{"compound": "In6N3PAs2", "space_group": "No. 156", "system": "zinc atom occupying an indium lattice site (site 1 of 6), sublattice concentration 1/18", "method": "DFT-HSE06", "substitution energy E_sub [eV]": 0.0}
{"compound": "Ni2SiO4 (nickel orthosilicate)", "space_group": "No. 227", "method": "DFT-HSE06", "calculated widest gap in the density of states around E_F [eV]": 4.656, "calculated ε(lowest unoccupied) − ε(highest occupied) [eV]": 4.656, "maximum local spin moment [μB]": 1.741, "experiment": "Ni2SiO4 (Pnma): ordered moment 2.08 μB (for Ni, 2 K, neutron powder diffraction)"}
{"compound": "TaPd2 (010)", "space_group": "No. 71", "system": "d_slab = 5.8 Å", "method": "DFT-r2SCAN", "average distance from each atom to its closest neighbor [Å]": 2.741, "vertical distance between the film's topmost and bottommost nuclei [Å]": 3.806, "closest atom–atom distance [Å]": 2.702}
{"compound": "PuOBr (plutonium oxybromide)", "space_group": "No. 129", "system": "(100) facet, d_slab = 4.0 Å", "method": "HSEsol", "calculated electronic band gap [eV]": 2.6}
{"compound": "Ru4PdSi5 (110)", "space_group": "No. 123", "system": "d_slab = 4.1 Å", "method": "HISS", "remark": "doubtful: it includes the strain energy of another functional's geometry", "surface energy [J/m^2]": 1.8}
{"compound": "ordered Cd0.2Hg0.2Zn0.6S", "space_group": "No. 6", "method": "DFT-PBEsol", "mean bond length at the Hg site for 4-fold coordination [Å]": 2.509, "mean bond length at the Cd site for 4-fold coordination [Å]": 2.488}
{"compound": "CdZnS2", "space_group": "Pmn21", "system": "(100) surface, 7.9 Å film", "method": "Stillinger-Weber (force field)", "surface energy [J/m^2]": 1.0}
{"compound": "CaScIn6", "space_group": "No. 123", "system": "neutral interstitial calcium, simulation box of 32 atoms", "method": "DFT-r2SCAN", "density of states within about 0.4 eV of the Fermi energy [states/eV per atom]": 0.458}
{"compound": "Ga4S3Te3", "space_group": "Cm", "system": "sheet, 2 layers", "method": "r2SCAN+D3(BJ)+SOC", "density of states within about 0.2 eV of the Fermi energy [states/eV per atom]": 0.149}
{"compound": "WAl12", "space_group": "Im-3", "system": "Zr substituting for Al, 1 in 24", "method": "DFT-r2SCAN", "density of states within about 0.4 eV of the Fermi energy [states/eV per atom]": 0.358}
{"compound": "CdZn2S2Se", "space_group": "No. 186", "method": "DFT-r2SCAN", "calculated E_g^dir [eV]": 1.879}
{"compound": "Al3Sc6In2GaN12", "space_group": "No. 2", "method": "PET-OMat-S (machine-learned potential)", "formation energy from the elements [eV/atom]": -1.2}